First-principles data

Within PBEsol, Pb4Ge2Se4TeS (space group Amm2) is found to have a computed smallest direct gap of 0.497 eV. Within PBE, barium hafnium titanium oxide (Ba3HfTi2O9) (space group No. 123) (remark: doubtful) is found to have a hole mass (harmonic mean over directions) of 1.298 m_e. Within GW (G0W0@PBE), cubic LaAlO3 (space group Pm-3m) (-0.75% biaxial strain in the (001) plane) is found to have a computed band gap of 4.5 eV. Experiment gives unstrained LaAlO3 (R-3c) a band gap of 5.6 eV (single crystal, optical measurement). Within PBEsol, lanthanum aluminum telluride (LaAlTe3) (space group No. 119) is found to have a formation energy of -0.8 eV/atom. Within r2SCAN, cadmium aluminate (space group No. 227) (constrained to the CdGa2O4 lattice) is found to have a mean electron effective mass of 0.30 m_e. Within PET-OMAD-S (machine-learned potential), Cu2In2SSe3 (space group C2) is found to have a lowest optical phonon at the zone centre (negative if imaginary) of 55.86 cm⁻¹. TaSi3C2Ge2 (space group No. 35) was studied in PET-MAD-S 1.6 (machine-learned potential), where its formation energy equals 0.3 eV/atom. Within PBEsol, ordered ZnSe0.5S0.5 (space group No. 156) is found to have a volume of 21 Å³/atom. Mg2Cd4S3Se3 (space group No. 156) (under 8 GPa) was studied in LDA, where its mean electron effective mass equals 0.14 m_e. Within r2SCAN, fluorite cadmium fluoride (space group No. 225) (ε_[110] = -3%, uniaxial) (remark: doubtful) is found to have a hole mass (harmonic mean over directions) of 2.773 m_e. Within PBE0@PBE, MgSn3O4 (space group Cm) (-1.2% uniaxial strain along [001]) is found to have a computed band gap of 2.5 eV. silicon disulfide (space group No. 137) was studied in PBE+D3(BJ), where its computed band gap equals 1.5 eV. the Ni-Au-Sn compound NiAuSn8 (space group No. 21) (+2% biaxial (001) strain at constant perpendicular cell length) was studied in optB88-vdW, where its density of states within about 0.2 eV of the Fermi level equals 0.419 states/eV per atom. β-tin (ε_[110] = -1.6%, uniaxial) was studied in GFN1-xTB (tight binding), where its energy relative to the unstrained cell equals 1.342 meV/atom and its uniaxial stress, positive in tension equals -1.232 GPa. Within HSE06@PBE, gold bismuth bromide (AuBiBr4) (space group No. 65) is found to have a computed band gap of 1.4 eV. Within PBE, ordered ZnS0.6Se0.4 (space group No. 160) (+1.5% biaxial strain parallel to (10-10)) is found to have a volume of 22 Å³/atom. cubic PbZrO3 (space group Pm-3m) (started as Pm-3m) was studied in HSE06@PBE, where its computed smallest direct gap equals 3.498 eV. Within PBE, Pb2Sn2Se3S (space group No. 139) (under 1 GPa) is found to have a volume of 28 Å³/atom. LaBiO3 (space group R3c) (+2% uniaxial strain along [0001]) was studied in SevenNet-l3i5+D3(BJ) (machine-learned potential), where its volume equals 17 Å³/atom. Within r2SCAN, AcN (space group P63mc) (+1.5% biaxial strain in the (0001) plane, other dimensions held) is found to have an energy relative to the unstrained cell of 6.573 meV/atom and a mean in-plane stress, positive in tension of 2.732 GPa. Within PBE, ordered Ga0.75Al0.25As (space group No. 156) is found to have a volume of 24 Å³/atom. Within LDA, the Au-In-Sn compound AuInSn2 (space group No. 187) is found to have a formation energy of 0.0 eV/atom. Within LDA (VWN), cobalt telluride (Co3Te4) (space group No. 227) is found to have a net magnetic moment of 0.0 μB/atom. Within PET-MAD-S 1.6+D3(BJ) (machine-learned potential), InGaSb2 (space group Cm) (Cm order with 54% unlike pairs) is found to have a shear modulus (Hill average) of 24.29 GPa, a Young's modulus (Hill average) of 61.98 GPa, a highest zone-centre vibration of the computed cell of 207.6 cm⁻¹ and an energy relative to the P3m1 order of -3.015 meV/atom. CuCd (space group Pm-3m) (+1.5% biaxial strain in the (001) plane, other dimensions held) was studied in r2SCAN (remark: without LO-TO splitting), where its highest zone-center phonon frequency equals 152 cm-1. Within PBEsol, the W-Ag compound W3Ag (space group No. 65) (under 4.5 GPa) is found to have a lattice constant a of 3.174 Å, a lattice constant b of 4.358 Å, a lattice constant c of 9.049 Å, a density of 17.50 g/cm³, a mean distance to the nearest neighbour of 2.695 Å and a shortest distance from W to its first shell of neighbours of 2.695 Å. NaH (space group Fm-3m) was studied in PET-MAD-S 1.6 (machine-learned potential), where its volume equals 14 Å³/atom. Experimentally, it has a volume of 14.53 Å³/atom (diffraction). Within PBEsol, Ni4AuCuSn2 (space group R-3m) (+4.5% biaxial strain in the (0001) plane) is found to have a computed band gap of 0.0 eV. vanadium iridium silicide (VIrSi2) (space group No. 26) was studied in r2SCAN, where its density of states within about 0.2 eV of the Fermi level equals 0.411 states/eV per atom. LaSi2NbO8 (space group I-4m2) was studied in PBE, where its density equals 4.756 g/cm³, its mean distance to the nearest neighbour equals 1.753 Å, its lattice constant a equals 6.945 Å, its lattice constant c equals 6.023 Å and its mean distance from the La site to its 8 nearest neighbours equals 2.406 Å. Within PBEsol, indium gallium aluminum selenide (In2GaAlSe6) (space group No. 146) (ε = +2.25% along [0001], all other strain components zero) (remark: doubtful) is found to have a density of states within about 0.2 eV of the Fermi level of 0.016 states/eV per atom. Within r2SCAN, Be4Te3Se (space group P-43m) is found to have a density of 4.855 g/cm³, a mean distance to the nearest neighbour of 2.350 Å, a lattice constant a of 5.543 Å and a mean distance from the Be site to its 4 nearest neighbours of 2.401 Å.